Computed values

When FNa (Fm-3m) is measured, the formation enthalpy is -575.4 kJ/mol, or -2.982 eV/atom (298 K, NIST-JANAF thermochemical tables). At the r2SCAN meta-GGA level, rock-salt FNa shows an enthalpy of formation of -2.95 eV atom⁻¹.

At the r2SCAN meta-GGA level, ClFRb [I4/mmm, #139] shows an atomic volume of 24.7 Å³ per atom.

At the r2SCAN+rVV10 level, AsKRb2 [Fm-3m, #225] shows a min. optical phonon freq. of 59 cm-1, an ω_max(Γ) with LO–TO splitting of 124 cm-1 and a vibrational frequency of potassium moving in phase with its own copies of 74 cm-1.

At the r2SCAN meta-GGA level, BaBi2O4 [Cmme] shows an atomic volume of 18.9 Å³ per atom.

According to r2SCAN+rVV10, LiSeTl [P4/nmm, #129] has a calculated minimum vertical gap between the valence and conduction bands of 1.02 eV.

At the DFT (PBEsol) level, N6V2Y3 [I4/mmm, #139] shows an atomic volume of 11.9 Å³ per atom.

According to HSE06 hybrid DFT, LiPdTlZr [F-43m, #216] has a calculated minimum vertical gap between the valence and conduction bands of 1.49 eV.

According to r2SCAN, for the best-conducting or the mean polarisation, InMg2 [Pnma, #62] has an energy of the first plasmon for the polarisation of highest conductivity or averaged over polarisations of 11.55 eV.

At the r2SCAN+rVV10 level, RbBrF [R-3m] shows a crystallographic density Dx of 3.28 g/cc and a cohesive energy of the solid of 2.99 eV atom⁻¹.

At the isotropic Eliashberg theory in PBEsol level, HLi4 [Pm-3m, #221] shows an isotropic Migdal–Eliashberg critical temperature of 7.8 K.

According to r2SCAN meta-GGA, La4OsBr4 [C2/c] has a calculated minimum vertical gap between the valence and conduction bands of 0.60 eV.

According to r2SCAN+rVV10, ClFNbO [C2, #5] has a magnetization M of 0.00 μB/atom.

According to r2SCAN meta-GGA, CNZr2 [R-3m, #166] has an atomic volume of 12.6 Å³ per atom.

According to PBEsol with the coupling to phonons, AuLa2 [Cmc21, #36] has a linear specific heat coefficient of 11.63 mJ/(mol K²).

At the r2SCAN meta-GGA level, Ni2SiSr [Pmmn, #59] shows an atomic volume of 18.3 Å³ per atom.

According to r2SCAN meta-GGA, AuLi2PS4 [P1, #1] has an atomic volume of 20.3 Å³ per atom.